{"compound": "4H-germanium", "observed": "Ge (cubic, Fd-3m): transverse speed of sound 3.2 km/s; Ge (phase not stated): Debye temperature 366 K (1 to 4 K, calorimetric)", "method": "PBE", "isotropic aggregate V_S [km s⁻¹]": 2.913, "Debye temperature Θ_D from the average sound velocity [K]": 332.6}
{"compound": "Al3As2Sb", "space_group": "No. 119", "method": "PBEsol", "isotropic aggregate V_S [km s⁻¹]": 2.987, "Debye temperature Θ_D from the average sound velocity [K]": 338.8}
{"compound": "CrTa", "space_group": "No. 65", "method": "PBEsol", "isotropic aggregate V_S [km s⁻¹]": 2.449, "Debye temperature Θ_D from the average sound velocity [K]": 335.6}
{"compound": "Zn4Te3S", "space_group": "No. 9", "system": "ordering with P1 symmetry, 42% of pairs unlike", "method": "Stillinger-Weber (force field)", "isotropic aggregate V_S [km s⁻¹]": 2.294, "Debye temperature Θ_D from the average sound velocity [K]": 258.3}
{"compound": "technetium mononitride", "space_group": "No. 221", "method": "PBE", "isotropic aggregate V_S [km s⁻¹]": 4.399, "Debye temperature Θ_D from the average sound velocity [K]": 658.1}
{"compound": "PtZn2", "space_group": "No. 225", "method": "PBE", "remark": "doubtful", "isotropic aggregate V_S [km s⁻¹]": 1.112, "Debye temperature Θ_D from the average sound velocity [K]": 144.4}
{"compound": "AlGa2As3", "space_group": "P3m1", "method": "PBEsol", "isotropic aggregate V_S [km s⁻¹]": 2.969, "Debye temperature Θ_D from the average sound velocity [K]": 346.2}
{"compound": "rock-salt indium nitride", "space_group": "No. 225", "observed": "InN (wurtzite, P63mc): Debye temperature 660 K (calorimetric, calorimetry)", "method": "PBE", "isotropic aggregate V_S [km s⁻¹]": 3.424, "Debye temperature Θ_D from the average sound velocity [K]": 478.4}
{"compound": "dhcp Al", "space_group": "P63/mmc", "observed": "Al (Fm-3m): transverse speed of sound 3.13 km/s, Debye temperature 428 K (low-temperature value)", "method": "PBEsol", "isotropic aggregate V_S [km s⁻¹]": 3.300, "Debye temperature Θ_D from the average sound velocity [K]": 434.9}
{"compound": "zinc indium sulfide", "space_group": "No. 39", "method": "PET-OMat-S (machine-learned potential)", "isotropic aggregate V_S [km s⁻¹]": 2.155, "Debye temperature Θ_D from the average sound velocity [K]": 244.0}
{"compound": "open-framework silicon (Si24)", "observed": "Si (Fd-3m): transverse speed of sound 5.5 km/s, Debye temperature 640 K", "method": "spline MEAM (force field)", "isotropic aggregate V_S [km s⁻¹]": 4.626, "Debye temperature Θ_D from the average sound velocity [K]": 558.2}
{"compound": "YGaAl2O6", "space_group": "No. 155", "system": "ordering with R3 symmetry, 75% of pairs unlike", "method": "MACE-MPA-0 (machine-learned potential)", "isotropic aggregate V_S [km s⁻¹]": 4.045, "Debye temperature Θ_D from the average sound velocity [K]": 616.3}
{"compound": "face-centered cubic silver", "observed": "transverse speed of sound 1.61 km/s (isotropic), Debye temperature 215 K (fcc, 298 K)", "method": "r2SCAN", "isotropic aggregate V_S [km s⁻¹]": 1.728, "Debye temperature Θ_D from the average sound velocity [K]": 224.1}
{"compound": "Sc4AlN5", "space_group": "No. 71", "method": "r2SCAN", "isotropic aggregate V_S [km s⁻¹]": 6.227, "Debye temperature Θ_D from the average sound velocity [K]": 925.6}
{"compound": "zinc metasilicate", "space_group": "No. 44", "system": "Imm2 before geometry optimization", "method": "PBEsol", "isotropic aggregate V_S [km s⁻¹]": 4.153, "Debye temperature Θ_D from the average sound velocity [K]": 671.4}
{"compound": "B4P2AsSb", "space_group": "No. 160", "method": "PBE", "isotropic aggregate V_S [km s⁻¹]": 5.187, "Debye temperature Θ_D from the average sound velocity [K]": 705.4}
{"compound": "alpha-tungsten trioxide", "space_group": "No. 129", "observed": "WO3 (phase not stated): Debye temperature 380 K (1 to 55 K, calorimetric, heat capacity)", "method": "PBE", "isotropic aggregate V_S [km s⁻¹]": 3.657, "Debye temperature Θ_D from the average sound velocity [K]": 497.6}
{"compound": "CoCu", "space_group": "No. 74", "method": "PET-OMat-S (machine-learned potential)", "isotropic aggregate V_S [km s⁻¹]": 2.762, "Debye temperature Θ_D from the average sound velocity [K]": 410.0}
{"compound": "SnGe2Si3N8", "space_group": "No. 6", "method": "PBE", "isotropic aggregate V_S [km s⁻¹]": 4.219, "Debye temperature Θ_D from the average sound velocity [K]": 608.1}
{"compound": "Cd3ZnSe4", "space_group": "No. 6", "method": "LDA", "isotropic aggregate V_S [km s⁻¹]": 1.803, "Debye temperature Θ_D from the average sound velocity [K]": 203.9}
{"compound": "InAlSb2", "space_group": "P3m1", "method": "LDA", "isotropic aggregate V_S [km s⁻¹]": 2.259, "Debye temperature Θ_D from the average sound velocity [K]": 238.7}
{"compound": "HfVTiN3", "space_group": "No. 164", "system": "ordering with P-3m1 symmetry, 33% of pairs unlike", "method": "PET-OMat-S (machine-learned potential)", "isotropic aggregate V_S [km s⁻¹]": 3.937, "Debye temperature Θ_D from the average sound velocity [K]": 603.5}
{"compound": "Ge2CO6", "space_group": "No. 5", "method": "r2SCAN", "isotropic aggregate V_S [km s⁻¹]": 3.250, "Debye temperature Θ_D from the average sound velocity [K]": 482.7}
{"compound": "Mg2SnSiN4", "space_group": "No. 39", "method": "MACE-MPA-0 (machine-learned potential)", "isotropic aggregate V_S [km s⁻¹]": 4.046, "Debye temperature Θ_D from the average sound velocity [K]": 576.6}
{"compound": "zinc-blende SnGe", "method": "WC", "isotropic aggregate V_S [km s⁻¹]": 2.363, "Debye temperature Θ_D from the average sound velocity [K]": 253.7}
{"compound": "HfZrSiGe", "space_group": "No. 51", "method": "PBE", "isotropic aggregate V_S [km s⁻¹]": 2.136, "Debye temperature Θ_D from the average sound velocity [K]": 269.6}
{"compound": "tungsten disulfide", "space_group": "No. 205", "observed": "WS2 (2M (monoclinic, 1T' layers), C2/m): Debye temperature 206.7 K (powder, calorimetric, heat capacity)", "method": "vdW-DF-cx", "isotropic aggregate V_S [km s⁻¹]": 2.728, "Debye temperature Θ_D from the average sound velocity [K]": 354.8}
{"compound": "GaAl3As3P", "space_group": "No. 160", "method": "PBEsol", "isotropic aggregate V_S [km s⁻¹]": 3.325, "Debye temperature Θ_D from the average sound velocity [K]": 391.6}
{"compound": "CuAu-ordered GaAlN2", "method": "PBEsol", "isotropic aggregate V_S [km s⁻¹]": 4.861, "Debye temperature Θ_D from the average sound velocity [K]": 725.0}
{"compound": "Ga4Al2P3Sb3", "space_group": "No. 25", "method": "MACE-MPA-0+D3(BJ) (machine-learned potential)", "isotropic aggregate V_S [km s⁻¹]": 2.731, "Debye temperature Θ_D from the average sound velocity [K]": 314.5}
{"compound": "Cu2ScGaO4", "space_group": "P-3m1", "method": "PBEsol", "isotropic aggregate V_S [km s⁻¹]": 3.053, "Debye temperature Θ_D from the average sound velocity [K]": 449.1}
{"compound": "CsPbIClBr", "space_group": "No. 47", "method": "PBEsol", "isotropic aggregate V_S [km s⁻¹]": 1.365, "Debye temperature Θ_D from the average sound velocity [K]": 131.2}